Computed values

| crystal | symmetry | system | method | remark | result | experiment |
|---|---|---|---|---|---|---|
| GaInS2 | P63mc, no. 186 | on the lattice of InGaSe2 | HSE06@PBE | - | calculated minimum direct energy gap 1.173 eV | - |
| NaSbF6 | Fm-3m | - | PET-OMAD-S+D3(BJ) (machine-learned potential) | - | average volume per atom 18.2 Å^3/atom | volume = 17.13 Å³/atom (diffraction) |
| ZnCdO2 | P3m1, no. 156 | +0.75% biaxial strain in the (0001) plane | DFT (PBEsol) | - | strain energy 0.555 meV per atom; mean biaxial stress (tension positive) 0.986 GPa | - |
| WS2 | R3m, no. 160 | - | HSE06 hybrid DFT | - | calculated minimum direct energy gap 2.421 eV | smallest direct gap = 2.06 eV (3R, 77 K, A exciton transition energy, exciton binding not added) |
| NbScO4 | P-4m2, no. 115 | on the lattice of YNbO4 | r2SCAN meta-GGA | doubtful | average electron effective mass 0.68 m_e | - |
| TiF2Cl2 | Cmmm, no. 65 | -1% biaxial strain in the (010) plane | r2SCAN+D3(BJ) | - | average volume per atom 22.1 Å^3/atom | - |
| In8TeS3Se4 | P3m1, no. 156 | - | r2SCAN+D3(BJ) | - | average electron effective mass 0.14 m_e | - |
| HfFe2BaO6 | R3, no. 146 | -3.6% biaxial strain in the (0001) plane | PBE+U | - | maximum local spin moment 3.980 μ_B | - |
| Al3As2Sb | Imm2, no. 44 | -2% biaxial strain in the (001) plane | DFT (PBEsol) | - | lowest zone-center optical phonon frequency (negative if imaginary) 66.53 1/cm | - |
| rock-salt GeSe | Fm-3m, no. 225 | - | rSCAN | - | average volume per atom 22.1 Å^3/atom | GeSe (Pnma): volume = 22.91 Å³/atom (diffraction) |
| SnHg2NiLi4 | R3m, no. 160 | +0.8% uniaxial strain along [0001] | LAK | - | D(E) averaged from about 0.2 eV below to about 0.2 eV above E_F 0.318 states/eV per atom | - |
| ZnHgCdS3 | P3m1, no. 156 | +2% biaxial strain in the (0001) plane | DFT (PBE) | - | lowest zone-center optical phonon frequency (negative if imaginary) 31.56 1/cm | - |